TaTiRu3Co3 (No. 99), ε_biax = -1% in the (001) plane by r²SCAN → lattice parameter a 3.687 Å, lattice parameter c 7.541 Å, mass per unit volume 11.48 g/cm3, nearest-neighbor distance averaged over all atoms 2.566 Å, minimum distance from Co to its nearest neighbors 2.539 Å, longest center-to-vertex distance in the Co coordination polyhedron 2.673 Å
BaSb2 (No. 11) by PBE → lattice parameter a 5.251 Å, unit-cell parameter b 4.460 Å, lattice parameter c 9.503 Å, mass per unit volume 5.797 g/cm3, nearest-neighbor distance averaged over all atoms 3.153 Å, interaxial angle β in the conventional cell 101.4 deg
CoFe2CrO6 (No. 12) by PBE+U → lattice parameter a 9.432 Å, unit-cell parameter b 5.314 Å, lattice parameter c 9.582 Å, interaxial angle β in the conventional cell 118.0 deg
CoPd (No. 166), uniaxial strain ε = +0.75% along [0001] by PBE → lattice parameter a 2.675 Å, lattice parameter c 12.98 Å, mass per unit volume 10.23 g/cm3, nearest-neighbor distance averaged over all atoms 2.659 Å, minimum distance from Co to its nearest neighbors 2.659 Å, longest center-to-vertex distance in the Co coordination polyhedron 2.675 Å
Ga2CS (No. 156) by PBE (remark: doubtful) → lattice parameter a 3.536 Å, nearest-neighbor distance averaged over all atoms 2.107 Å, minimum distance from S to its nearest neighbors 2.373 Å, longest center-to-vertex distance in the S coordination polyhedron 2.373 Å
TiNbO4 (I-4m2), -1.6% uniaxial strain along [110] by r²SCAN → lattice parameter a 3.892 Å, lattice parameter c 9.809 Å, mass per unit volume 4.578 g/cm3, nearest-neighbor distance averaged over all atoms 1.993 Å, minimum distance from Ti to its nearest neighbors 1.995 Å, longest center-to-vertex distance in the Ti coordination polyhedron 2.034 Å
Sn4SiGe3 (Cm), +3% biaxial strain in the (001) plane by PBEsol → lattice parameter a 16.41 Å, unit-cell parameter b 4.405 Å, lattice parameter c 7.363 Å, mass per unit volume 5.144 g/cm3, nearest-neighbor distance averaged over all atoms 2.587 Å, minimum distance from Si to its nearest neighbors 2.497 Å
Co3Ni2 (C2/m) by PBEsol → lattice parameter a 7.688 Å, unit-cell parameter b 3.478 Å, lattice parameter c 5.436 Å, mass per unit volume 9.428 g/cm3, nearest-neighbor distance averaged over all atoms 2.427 Å, interaxial angle β in the conventional cell 134.5 deg
ordered Si0.125Ge0.875 (No. 215), ε_biax = -1.6% in the (111) plane by PBEsol → lattice parameter a 5.604 Å, mass per unit volume 5.063 g/cm3, nearest-neighbor distance averaged over all atoms 2.410 Å, minimum distance from Ge to its nearest neighbors 2.393 Å, longest center-to-vertex distance in the Ge coordination polyhedron 2.453 Å, lattice strain perpendicular to the (111) planes 0.665 %
Al4P2AsSb (No. 25), uniaxial strain ε = +1% along [010] by PBEsol → lattice parameter a 4.024 Å, unit-cell parameter b 8.141 Å, lattice parameter c 5.653 Å, mass per unit volume 3.287 g/cm3, nearest-neighbor distance averaged over all atoms 2.437 Å, minimum distance from Al to its nearest neighbors 2.406 Å
CrBC (No. 166) by rev-vdW-DF2 → lattice parameter a 2.645 Å, lattice parameter c 22.84 Å, mass per unit volume 5.387 g/cm3, nearest-neighbor distance averaged over all atoms 1.782 Å
In8GeSiO16 (No. 2) by PBEsol → lattice parameter a 6.425 Å, unit-cell parameter b 6.709 Å, lattice parameter c 8.317 Å, mass per unit volume 6.212 g/cm3, nearest-neighbor distance averaged over all atoms 1.976 Å, minimum distance from O to its nearest neighbors 1.739 Å
Ta2Nb4AsP5 (No. 8) by r²SCAN → lattice parameter a 11.96 Å, unit-cell parameter b 3.343 Å, lattice parameter c 10.09 Å, mass per unit volume 8.262 g/cm3, nearest-neighbor distance averaged over all atoms 2.539 Å, interaxial angle β in the conventional cell 106.3 deg
Ba2ZrSnO6 (No. 123) by PBEsol → lattice parameter a 4.175 Å, lattice parameter c 8.278 Å, mass per unit volume 6.683 g/cm3, nearest-neighbor distance averaged over all atoms 2.243 Å, minimum distance from Sn to its nearest neighbors 2.051 Å, longest center-to-vertex distance in the Sn coordination polyhedron 2.087 Å
cuprokalininite (copper thiochromite), external pressure of 5 GPa by PBE → lattice parameter a 9.689 Å, mass per unit volume 4.320 g/cm3, nearest-neighbor distance averaged over all atoms 2.259 Å, ⟨d⟩ from the Cu site to its 4 NNs 2.221 Å [experiment: CuCr2S4 (spinel, Fd-3m) at ambient pressure: a = 9.822 Å (X-ray diffraction)]
ZrMoN2 (R-3m), +0.75% biaxial strain in the (0001) plane by PBEsol → lattice parameter a 3.188 Å, lattice parameter c 14.79 Å, mass per unit volume 8.237 g/cm3, nearest-neighbor distance averaged over all atoms 2.209 Å, minimum distance from Mo to its nearest neighbors 2.203 Å, longest center-to-vertex distance in the Mo coordination polyhedron 2.203 Å
Co3NiC2 (No. 6), ε_biax = +1.2% in the (001) plane by PBEsol → lattice parameter a 4.344 Å, unit-cell parameter b 2.876 Å, lattice parameter c 4.311 Å, mass per unit volume 8.002 g/cm3, nearest-neighbor distance averaged over all atoms 1.872 Å, minimum distance from Ni to its nearest neighbors 1.913 Å
In2GaAlO6 (No. 146) by PBEsol → lattice parameter a 5.171 Å, lattice parameter c 14.02 Å, mass per unit volume 6.482 g/cm3, nearest-neighbor distance averaged over all atoms 1.962 Å, minimum distance from Ga to its nearest neighbors 1.954 Å, longest center-to-vertex distance in the Ga coordination polyhedron 2.070 Å
diplatinum silicide (No. 194), external pressure of 6 GPa by r²SCAN → lattice parameter a 4.035 Å, lattice parameter c 6.174 Å, mass per unit volume 15.95 g/cm3, nearest-neighbor distance averaged over all atoms 2.485 Å, first-shell ⟨d⟩ at the Pt site 2.747 Å [experiment: Pt2Si (I4/mmm) at ambient pressure: density = 16.268 g/cm³ (X-ray)]
M-yttrium niobate, uniaxial strain ε = +2.25% along [001] by PBEsol → lattice parameter a 7.099 Å, unit-cell parameter b 10.85 Å, lattice parameter c 5.171 Å, mass per unit volume 5.579 g/cm3, nearest-neighbor distance averaged over all atoms 1.952 Å, minimum distance from Y to its nearest neighbors 2.311 Å [experiment: YNbO4 (C2/c): a = 7.645, b = 10.999, c = 5.317 Å (structure refinement by Weitzel & Schröcke, on the paper's own axes); unstrained YNbO4 (C2/c): density = 5.52 g/cm³]
YMn3CoB (No. 191) by PBE → lattice parameter a 5.102 Å, lattice parameter c 7.028 Å
TaNb2WRu2 (No. 99), ε_biax = +1.5% in the (110) plane by r²SCAN → lattice parameter a 3.190 Å, lattice parameter c 9.668 Å, mass per unit volume 12.71 g/cm3, nearest-neighbor distance averaged over all atoms 2.726 Å, minimum distance from Ru to its nearest neighbors 2.707 Å, longest center-to-vertex distance in the Ru coordination polyhedron 3.272 Å
EuAuCd (No. 62) by PBE+U → lattice parameter a 7.632 Å, unit-cell parameter b 4.636 Å, lattice parameter c 8.922 Å [experiment: a = 7.552, b = 4.506, c = 8.786 Å (diffraction, on the paper's own axes)]
silver copper sulfide (No. 63) by PBE → lattice parameter a 3.973 Å, unit-cell parameter b 6.838 Å, lattice parameter c 8.469 Å, mass per unit volume 5.874 g/cm3, nearest-neighbor distance averaged over all atoms 2.330 Å, minimum distance from Cu to its nearest neighbors 2.275 Å [experiment: a = 4.06, b = 6.66, c = 7.99 Å (diffraction, on the paper's own axes), density = 6.194 g/cm³ (stromeyerite, X-ray density)]
InGaS2 (R3m), -2% biaxial strain in the (0001) plane by PBE+D3(BJ) → lattice parameter a 3.648 Å, lattice parameter c 23.91 Å, mass per unit volume 4.495 g/cm3, nearest-neighbor distance averaged over all atoms 2.423 Å, minimum distance from Ga to its nearest neighbors 2.357 Å, longest center-to-vertex distance in the Ga coordination polyhedron 2.622 Å
Mg2CdZn2Te5 (No. 44), ε_biax = +1.5% in the (010) plane by r²SCAN → lattice parameter a 4.535 Å, unit-cell parameter b 4.422 Å, lattice parameter c 32.40 Å, mass per unit volume 4.752 g/cm3, nearest-neighbor distance averaged over all atoms 2.743 Å, minimum distance from Te to its nearest neighbors 2.681 Å
Ni2AuGe (No. 225), external pressure of 3 GPa by PBEsol → lattice parameter a 5.884 Å, mass per unit volume 12.62 g/cm3, nearest-neighbor distance averaged over all atoms 2.548 Å, ⟨d⟩ from the Au site to its 8 NNs 2.548 Å
hieratite (potassium hexafluorosilicate), uniaxial strain ε = +3% along [111] by PBEsol → lattice parameter a 8.130 Å, mass per unit volume 2.725 g/cm3, nearest-neighbor distance averaged over all atoms 1.961 Å, minimum distance from K to its nearest neighbors 2.860 Å, longest center-to-vertex distance in the K coordination polyhedron 2.940 Å, average transverse strain -0.750 % [experiment: unstrained K2SiF6 (Fm-3m): a = 8.13 Å (powder, Debye-Scherrer X-ray diffraction); unstrained K2SiF6 (hieratite, Fm-3m): density = 2.665 g/cm³ (synthetic)]
Mg2ZnN2 (I4/mmm) by PBEsol → lattice parameter a 3.125 Å, lattice parameter c 12.14 Å, mass per unit volume 3.980 g/cm3, nearest-neighbor distance averaged over all atoms 1.959 Å
Sm4Co4Al3Sn (No. 186) by PBE → lattice parameter a 8.759 Å, lattice parameter c 7.107 Å
Ta3N5 (Imm2), -1.5% biaxial strain in the (001) plane by r²SCAN → lattice parameter a 3.377 Å, unit-cell parameter b 10.47 Å, lattice parameter c 5.096 Å, mass per unit volume 11.29 g/cm3, nearest-neighbor distance averaged over all atoms 2.011 Å, minimum distance from N to its nearest neighbors 1.979 Å [experiment: unstrained Ta3N5 (Ti3O5 type, C2/m): density = 10.04 g/cm³ (calculated from lattice constants, electron diffraction)]
ordered Hf0.25Zr0.75O2 (No. 123), external pressure of 5 GPa by PBEsol → lattice parameter a 3.552 Å, lattice parameter c 10.05 Å, mass per unit volume 7.596 g/cm3, nearest-neighbor distance averaged over all atoms 2.173 Å, minimum distance from O to its nearest neighbors 2.167 Å, longest center-to-vertex distance in the O coordination polyhedron 2.180 Å